DFT results

At the BLYP level, tetragonal Fe₂B shows a mean atomic volume of 9 Å³/atom. As measured, it has a volume of 9.24 Å³/atom (diffraction).

According to optB88-vdW, fluorite-type LuH₂ has a mean atomic volume of 10 Å³/atom. Experiment gives LuH2 (Fm-3m) a volume of 10.62 Å³/atom (diffraction).

According to r²SCAN+D4, monoclinic B₂S₃ (space group P2₁/c) has a mean atomic volume of 20 Å³/atom. Measurements on B2S3 (P21/c) find a volume of 20.04 Å³/atom (diffraction).

According to vdW-DF-cx, Cs2HgCl4 (space group Pnma) has a cell parameter a of 9.882 Å, a b-axis lattice constant of 7.483 Å and a unit-cell parameter c of 13.325 Å. In experiments on it, a = 9.789, b = 7.541, c = 13.418 Å (diffraction, on the paper's own axes).

At the rVV10 level, alpha-NbO2 (space group I41/a) shows a cell parameter a of 13.830 Å and a unit-cell parameter c of 6.095 Å. As measured, NbO2 (I41/a) has a = 13.698, c = 5.976 Å (diffraction).

According to BEEF-vdW, alpha-MnAs (space group P63/mmc) has a net magnetic moment μ of 1.6 μB per atom. In experiments on it, the saturation moment per atom is 1.7 μB (NiAs type).

According to r²SCAN+rVV10, parascandolaite (KMgF₃) has a low-frequency dielectric constant of 6. Experimentally, KMgF3 (Pm-3m) has a static permittivity of 5.39 (single crystal, infrared reflectivity at room temperature).

At the r²SCAN+D3 level, alpha-InCl (space group P213) shows a ΔHf of -1.0 eV/atom. When it is measured, the formation enthalpy is -44.5 kcal/mol, or -0.965 eV/atom (298 K).

At the rev-vdW-DF2 level, CrSi (space group P2₁3) shows a net magnetic moment μ of 0.0 μB per atom.

According to rev-vdW-DF2, CoPS₃ (space group C2/m) has a mean atomic volume of 17 Å³/atom.

At the LAK level, CuAs2O4 (space group P42/mbc) shows a local spin moment on Cu of 0.73 Bohr magnetons.

At the SCAN level, Pb₇Bi₄Se₁₃ (space group C2/m) shows a mean atomic volume of 30 Å³/atom. Experiment gives Pb7Bi4Se13 (C2/m) a volume of 28.80 Å³/atom (300 K, diffraction).

According to PET-MAD (a learned potential that was trained on r²SCAN), at its own relaxed structure and not DFT's, 3R-ZrCl₂ has a ΔHf of -2.0 eV/atom. Measurements on ZrCl2 (phase not stated) find a formation enthalpy of -502 kJ/mol (298.15 K).

According to revPBE, CeNi₂Al₃ (space group P6/mmm) has a cell parameter a of 5.323 Å and a unit-cell parameter c of 4.068 Å. Experiment gives CeNi2Al3 (P6/mmm) a = 5.28, c = 4.04 Å (CaCu5 type superstructure).

At the r²SCAN+rVV10 level, BaV₂O₆·H₂O (space group P2₁2₁2₁) shows a cohesive energy E_coh of 5.49 eV/atom.

At the rev-vdW-DF2 level, CeVO4 (space group I41/amd) shows a net magnetic moment μ of 0.2 μB per atom.

At the vdW-DF-cx level, CuHg(SeO₃)₂ (space group P2₁/c) shows a mean atomic volume of 15 Å³/atom. Experimentally, it has a volume of 14.51 Å³/atom (293 K, diffraction).

At the vdW-DF3-opt2 level, C15 ZrV2 (space group Fd-3m) shows a mean atomic volume of 16 Å³/atom. In experiments on it, the volume is 17.15 Å³/atom (diffraction).

According to PBE0, scheelite HfGeO₄ has an elastic modulus C33 of 342 GPa, an elastic modulus C44 of 85.2 GPa and an elastic modulus C66 of 117 GPa.

According to optB86b-vdW, marcasite-type RuAs₂ has a cell parameter a of 5.458 Å, a b-axis lattice constant of 6.209 Å and a unit-cell parameter c of 2.992 Å. Measurements on RuAs2 (Pnnm) find a = 5.428, b = 6.183, c = 2.969 Å (diffraction, on the paper's own axes).

At the vdW-DF2 level, coulsonite (FeV₂O₄) shows an incompressibility of 166 GPa.

According to HSE06, Pd2ZrGa (space group Fm-3m) has a ΔHf of -0.9 eV/atom.

At the PBEsol level, cubic Rb₂S shows a ΔHf of -1.0 eV/atom. When Rb2S (Fm-3m) is measured, the formation enthalpy is -1.25 eV/atom (298 K, thermochemical tables).

At the PET-OMat (a learned potential that was trained on PBE), at its own relaxed structure and not DFT's level, B1 RbF shows a mean atomic volume of 24 Å³/atom. When it is measured, the volume is 22.43 Å³/atom (diffraction).

According to rVV10, NaClO3 (space group P213) has an incompressibility of 33 GPa. Measurements on NaClO3 (P213) find a bulk modulus of 25.9 GPa (single crystal, 298 K, from single-crystal elastic constants).

At the r²SCAN-L level, AlB2-type VB2 (space group P6/mmm) shows a cell parameter a of 2.987 Å and a unit-cell parameter c of 3.029 Å. In experiments on it, a = 2.998, c = 3.057 Å (AlB2 type).

At the rVV10 level, rhombohedral B₄C shows an elastic modulus C33 of 525 GPa, an elastic modulus C44 of 150 GPa and an elastic modulus C66 of 198 GPa.

According to HSE06+D3, L21 Ni₂MnGa has a net magnetic moment μ of 1.5 μB per atom. When it is measured, the saturation moment per atom is 1.05 μB.

According to revPBE+D3, orthorhombic Fe₇C₃ (space group Pnma) has a net magnetic moment μ of 1.2 μB per atom.

At the rev-vdW-DF2 level, V2AlC MAX phase (space group P63/mmc) shows a mean atomic volume of 12 Å³/atom.

At the optB86b-vdW level, orthorhombic CoP shows an effective isotropic shear modulus μ of 113 GPa, a tensile modulus (isotropic) of 285 GPa, a polycrystalline Poisson's ratio ν of 0.264, an elastic modulus C11 of 358 GPa, an elastic modulus C12 of 141 GPa and an elastic modulus C13 of 123 GPa.

At the AM05 level, Ir3Ge7-type Mo₃Sb₇ shows a local spin moment on Mo of 0.00 Bohr magnetons.